Calculated properties

Calculations on VNbBaO6 (Pc, monoclinic) with r2SCAN yield a volume of 13.5 Å³ per atom.
Calculations on HoNiB4 (I4/mmm) with phonons alone in r2SCAN, at 300 K yield a mean free path of electrons at 300 K in r2SCAN of 7.5 nm.
With an independent-particle absorption spectrum (r2SCAN, shifted to HSE06's gap), we obtain for cristobalite-type BPO4 (I-4) (gap: HSE06, wavelength: 589, thickness: 500) a computed height of the onset of absorption above the band gap of 0.97 eV, a refractive index at 589 nm of 1.58 and a birefringence at 589 nm of 0.013. In experiments on it, the refractive index is 1.597 (high-cristobalite type, at 589 nm, mean index) and the size of the birefringence is 0.0056 (at 589 nm).
Calculations on LiF (Fm-3m) with r2SCAN+rVV10 yield a volume of 7.8 Å³ per atom. As measured, it has a volume of 8.17 Å³/atom (diffraction).
Calculations on CsBO3H2 (P4bm, tetragonal) with HSE06 yield a computed band gap of 6.50 eV.
Calculations on TlNaSe (P4/nmm, tetragonal) with r2SCAN yield a net moment of 0.00 μB per atom.
Calculations on Ir5Lu6Li25 (P4/mmm, tetragonal) with r2SCAN yield an energy of formation of -0.28 eV per atom.
Calculations on NaPdSi (P4/nmm) with r2SCAN yield a volume of 20.0 Å³ per atom.
Calculations on OsTaSb (F-43m, cubic) with r2SCAN yield a rise of pressure for each kelvin at fixed volume and 300 K by r2SCAN of 3.25 MPa/K and an absolute value of the mean linear thermal expansion at 300 K by r2SCAN of 5.3 10⁻⁶/K.
With r2SCAN+rVV10, we obtain for PdSrN (P4_2/mmc, tetragonal) a density of 6.23 g/cm³, a cohesive energy of 4.35 eV/atom and a states at Fermi level of 0.393 per eV per atom.
With r2SCAN, we obtain for Mg2LaAs2 (P-3m1, trigonal) a resistivity at 300 K of 65.3 μΩ cm.
Calculations on Li4SCl2 (R-3m, rhombohedral) with time-dependent r2SCAN yield a main peak of electron energy loss by TDDFT of 18.3 eV.